Simulation summary

1. Ga2Al3As3Sb2 [Cm], (010) surface, 4.2 Å film: PBE computed electronic band gap 1.57 eV
2. rhombohedral ScInO<sub>3</sub> [R-3], (0001) face, 4.8 Å thick film: LDA computed electronic band gap 2.28 eV
3. alpha-germanium(II) selenide, two-dimensional crystal, 3-layer stack: LDA computed electronic band gap 0.85 eV [observed: GeSe (Pnma): band gap = 1.26 eV (nanostructure, 4 layers, diffuse reflectance)]
4. trigonal ordered Mg<sub>0.5</sub>Zn<sub>0.5</sub>O [P3m1], (11-20) face, 6.5 Å thick film: PBEsol computed electronic band gap 2.10 eV [observed: Mg0.5Zn0.5O (alloy): band gap = 4.5 eV (film, metastable solid solution)]
5. monoclinic CuNi<sub>3</sub>I<sub>8</sub> [C2/m], two-dimensional crystal, 1L: LDA computed electronic band gap 0.00 eV
6. orthorhombic AlBN<sub>2</sub> [Pmn2<sub>1</sub>]: GW (G0W0@PBE) computed electronic band gap 5.62 eV
7. MnS [Fm-3m], (110) surface, 5.1 Å film: PBEsol computed electronic band gap 0.00 eV
8. monoclinic ordered Al<sub>0.5</sub>Ga<sub>0.5</sub>As [Cm], (010) face, 9.9 Å thick film: PBE computed electronic band gap 1.38 eV
9. monoclinic LuNbO<sub>4</sub> (lutetium orthoniobate) [P2/c], (001) face, 5.2 Å thick film: PBE computed electronic band gap 3.89 eV
10. beta-H<sub>2</sub>NiO<sub>2</sub>, two-dimensional crystal, 1L: HSE06 computed electronic band gap 2.98 eV [observed: H2NiO2 (P-3m1): optical gap = 3.7 eV (approximate, p-type, discharged electrode material, optical absorption)]
11. orthorhombic BaSrBi [Imm2], (010) face, 8.0 Å thick film: PBEsol computed electronic band gap 0.00 eV
12. GeBiSbSe<sub>4</sub>, two-dimensional crystal: r2SCAN+rVV10 computed electronic band gap 0.15 eV
13. wurtzite InN [P63mc], (10-10) surface, 12.4 Å film: PBE computed electronic band gap 0.23 eV [observed: bulk InN (P63mc): band gap = 0.7 eV (photoluminescence)]
14. monoclinic HfZrS<sub>2</sub>Se<sub>2</sub> [Cm]: GLLB-SC computed electronic band gap 1.21 eV
15. rhombohedral GeSb<sub>2</sub>Se<sub>2</sub>Te<sub>2</sub> [R3m], two-dimensional crystal, 2-layer stack: HSE06 (remark: doubtful: the step to a band edge, which was taken from another method's bands, may not hold here) computed electronic band gap 0.00 eV
16. rhombohedral Sb<sub>2</sub>Se<sub>2</sub>Te [R3m]: HSE06@PBE (remark: doubtful: the step to a band edge, which was taken from another method's bands, may not hold here) computed electronic band gap 0.21 eV
17. trigonal ordered Zr<sub>0.5</sub>Ti<sub>0.5</sub>Br [P3m1]: PBE+D3(BJ) computed electronic band gap 0.00 eV
18. TaSnSe4 [P2/m]: vdW-DF-C09 computed electronic band gap 0.00 eV
19. orthorhombic ordered Sn<sub>0.5</sub>Ge<sub>0.5</sub>S [Pmc2<sub>1</sub>]: r2SCAN+rVV10 computed electronic band gap 1.08 eV
20. trigonal ordered InP<sub>0.5</sub>As<sub>0.5</sub> [P3m1], (11-20) face, 6.3 Å thick film: LDA computed electronic band gap 1.03 eV
21. HgTe [P3221], (10-10) surface, 13.7 Å film: WC computed electronic band gap 0.87 eV [observed: bulk HgTe (F-43m): band gap = 0 eV (a semimetal, at an unstated temperature)]
22. BaPbTi2O6 [Amm2]: PBE computed electronic band gap 2.50 eV
23. cubic caesium lead bromide: HSE06@PBE computed electronic band gap 2.14 eV
24. hexagonal ScBC [P6<sub>3</sub>/mmc], (11-20) face, 8.7 Å thick film: r2SCAN computed electronic band gap 0.00 eV